First-principles data

DD-r2SCANH predicts that SnGeSeTe (R3m) has a theoretical Eg of 0.65 eV.
HSE06 hybrid DFT gives Mg3HgZn4Te8 (P3m1, no. 156) a theoretical Eg of 1.46 eV.
HSE06 hybrid DFT predicts that LiBa4AuC2O10 (I-42m) has a theoretical Eg of 4.05 eV.
In experiments on unstrained SiC (4H, P63mc), the band gap is 3.2 eV (scanning tunnelling spectroscopy). HSE06 hybrid DFT gives 27R-silicon carbide (-2% [0001] uniaxial strain) a theoretical Eg of 2.82 eV.
HSE12 predicts that Zr2WSi2 (P4/mbm, no. 127) has a theoretical Eg of 0.00 eV.
r2SCAN+SOC predicts that Zr2InN (P6_3/mmc, no. 194) ((0001) biaxial strain, ε = -0.75%) has a theoretical Eg of 0.00 eV.
MN15-L predicts that ordered Sn0.25Ge0.75 (P-4m2, no. 115) has a theoretical Eg of 0.00 eV.
r2SCAN meta-GGA predicts that SnPbGe3Si3 (Pm, no. 6) ((001) biaxial strain, ε = +2%) has a theoretical Eg of 0.00 eV.
GGA-PBEsol predicts that ScZrZn (P4/nmm, no. 129) has a theoretical Eg of 0.00 eV.
HSE06 hybrid DFT predicts that Y6Sb3Te2Se (C2/m) has a theoretical Eg of 0.00 eV.
When unstrained SrHfO3 (cubic perovskite, Pm-3m) is measured, the band gap is 6.1 eV. HSE06 hybrid DFT predicts that tetragonal SrHfO3 (I4/mcm) (+3% biaxial strain in the (001) plane, other dimensions held) has a theoretical Eg of 5.51 eV.
MGGAC predicts that K4SiGeP4 (I222) has a theoretical Eg of 1.81 eV.
HSE06 hybrid DFT predicts that Ba4RhAsBrCl (P2/m, no. 10) has a theoretical Eg of 1.20 eV.
TPSSh predicts that Ga4In2PSb5 (P3m1, no. 156) has a theoretical Eg of 0.22 eV.
TASK predicts that Pb3Ge2Sn (Imm2, no. 44) has a theoretical Eg of 0.00 eV.
HSE06 hybrid DFT predicts that CaCu2C2 (Fddd, no. 70) (using the CaRu2C2 cell parameters) has a theoretical Eg of 0.00 eV.